{"formula": "YBiO2Cl2", "sg": "Imma", "xc": "r2SCAN+D4", "electron density-of-states effective mass [m_0]": 0.57, "smallest vertical gap to the next band up among states near the conduction band edge [eV]": 0.11, "electron effective mass in the lightest direction [m_0]": 0.55, "largest principal value of the conduction-band effective mass tensor [m_0]": 0.65, "CB to CB+1 separation ΔE at the CBM k-point [eV]": 0.16, "valence-band DOS effective mass [m_0]": 4.86}
{"formula": "α-Ga2O3", "sg": "R-3c", "xc": "r2SCAN+rVV10", "electron density-of-states effective mass [m_0]": 0.25, "electron effective mass in the lightest direction [m_0]": 0.26, "largest principal value of the conduction-band effective mass tensor [m_0]": 0.26, "CB to CB+1 separation ΔE at the CBM k-point [eV]": 4.00, "valence-band DOS effective mass [m_0]": 6.87, "hole effective mass in the lightest direction [m_0]": 1.86, "measured": "Ga2O3 (alpha (corundum, rhombohedral), R-3c): electron mass = 0.316 m_e (film, along c, infrared ellipsometry)"}
{"formula": "LiInGeO4", "sg": "P4122", "xc": "r2SCAN+rVV10", "electron density-of-states effective mass [m_0]": 0.33, "electron effective mass in the lightest direction [m_0]": 0.33, "largest principal value of the conduction-band effective mass tensor [m_0]": 0.34, "CB to CB+1 separation ΔE at the CBM k-point [eV]": 1.78, "valence-band DOS effective mass [m_0]": 9.25, "hole effective mass in the lightest direction [m_0]": 3.21}
{"formula": "YBiCl6", "sg": "Amm2", "xc": "r2SCAN+rVV10", "electron density-of-states effective mass [m_0]": 0.70, "electron effective mass in the lightest direction [m_0]": 0.40, "largest principal value of the conduction-band effective mass tensor [m_0]": 1.28, "CB to CB+1 separation ΔE at the CBM k-point [eV]": 0.94, "valence-band DOS effective mass [m_0]": 2.59, "hole effective mass in the lightest direction [m_0]": 1.56}